Computed values

HLE16 run on zinc selenide, at 0.5 GPa finished: theoretical energy gap = 2.65 eV; vs observed: ZnSe (F-43m) at ambient pressure: band gap 2.67 eV (300 K, direct)
rSCAN run on Ga₆PAs₄Sb (space group P3m1) finished: volume per atom = 23.4 Å3/atom
DFT (PBEsol) run on ordered SnS₀.₇₅Se₀.₂₅ (space group P4/mmm) (remark: without LO-TO splitting) finished: maximum zone-center phonon frequency (no LO-TO splitting) = 194 cm^-1
hybrid DFT (HSE06) run on ScZrRu2 (space group P4/mmm) finished: bulk modulus K = 178 GPa
DFT (PBEsol) run on MgPd₅ (space group P6̄2m) finished: phonon-limited basal-plane resistivity at 300 K = 18.13 uOhm cm, phonon contribution to the c-axis resistivity at 300 K = 24.87 uOhm cm, λ = 0.230, electronic mean free path ℓ at 300 K = 8.023 nm
optPBE-vdW run on ordered TaHfGe₀.₅Si₀.₅ (space group P4mm) finished: volume per atom = 18.0 Å3/atom
DFT (LDA) run on CaHg2Sb2 (space group P-3m1) finished: near-Fermi-level density of states (DOS, window half-width ≈ 0.2 eV) = 0.134 states/eV per atom, C11 = 76.82 GPa, C12 = 49.06 GPa, C13 = 30.54 GPa, C33 = 68.13 GPa, C44 = -7.25 GPa
SCAN+rVV10 run on β-V2O5 (space group P21/m), -2.4% biaxial strain in the (001) plane (remark: doubtful: the cell isn't fully relaxed) finished: volume per atom = 10.9 Å3/atom; vs observed: unstrained V2O5 (Pmmn): volume 12.91 Å³/atom (diffraction)
DFT (r2SCAN) run on NiRuMo₂ (space group Pmm2) finished: ρ_calc = 10.58 g/cm3, average nearest-neighbor distance = 2.648 Å, lattice constant a = 2.727 Å, cell length b = 4.314 Å, lattice parameter c = 4.692 Å, d_min(Ru–any atom) = 2.645 Å
r²SCAN+D3(BJ) run on titanium monofluoride (space group R3̄m), (0001) biaxial strain, ε = -2% finished: near-Fermi-level density of states (DOS, window half-width ≈ 0.2 eV) = 0.319 states/eV per atom, ⟨v_F⟩ = 1.927 10⁵ m/s, total energy per atom referenced to zero strain = 9.349 meV per atom, half-trace of the in-plane stress tensor (compression negative) = -5.995 GPa
DFT (PBEsol) run on Zr2V3Cr (space group R-3m) finished: bulk modulus K = 161 GPa
DFT (PBEsol) run on Ta₈Ge₃C (space group P422) finished: bulk modulus K = 225 GPa